crystal; space group; lab value; theory; bulk modulus B0 [GPa]
orthorhombic BaCa2Pt; Cmcm, orthorhombic; -; r²SCAN+rVV10; 23
tetragonal Pd4Au4In; I4/mmm, tetragonal; -; r2SCAN meta-GGA; 160
rhombohedral MgIn7Nb8F48; R-3, rhombohedral; -; DFT (PBEsol); 6
monoclinic Sr16Ni15RhO48; Cm, monoclinic; -; r²SCAN+U; 95
tetragonal Ir3Ge; I4/mcm, tetragonal; -; r2SCAN meta-GGA; 303
rhombohedral La2TeI2; R-3m, rhombohedral; -; r²SCAN+D4; 19
rhombohedral Sc4Bi3Se; R-3m, rhombohedral; -; r2SCAN meta-GGA; 68
Nb5B6; Cmmm; -; r2SCAN meta-GGA; 280
Sn5W8O22; P63/m; -; r²SCAN+U; 74
tetragonal TiMo4; I4/m, tetragonal; -; r2SCAN meta-GGA; 236
Mg2Rh3Ga; Cmmm; -; r2SCAN meta-GGA; 152
Li4Ni3Sn5O16; P1; -; r²SCAN+U; 142
rhombohedral ThHfN2; R-3m, rhombohedral; -; r2SCAN meta-GGA; 217
monoclinic KYSiS4; P21, monoclinic; -; r2SCAN meta-GGA; 27
monoclinic BaHf(PO4)2; C2/m, monoclinic; -; r2SCAN meta-GGA; 63
tetragonal CuZn2GaTe4; I-42m, tetragonal; -; r2SCAN meta-GGA; 52
AgSbTe2; R-3m; AgSbTe2 (rocksalt (B1), disordered Ag/Sb, Fm-3m): bulk modulus 45 GPa (powder, 300 K, high-pressure X-ray diffraction); r2SCAN meta-GGA; 53
tetragonal Hf2GaSb3; P-4m2, tetragonal; -; r²SCAN+rVV10; 105
monoclinic Pd8Ge2P; C2/m, monoclinic; -; r2SCAN meta-GGA; 166
triclinic Bi25O38; P1, triclinic; -; r²SCAN+rVV10; 50
triclinic CuFe2V3O12; P-1, triclinic; -; r²SCAN+U; 102
monoclinic FeCr2Te4; C2/m, monoclinic; -; r2SCAN meta-GGA; 47
triclinic Lu24Cu7FeO48; P-1, triclinic; -; r2SCAN meta-GGA; 168
Ba; Fm-3m; Ba (Im-3m): bulk modulus 10.3 GPa (300 K); rev-vdW-DF2; 9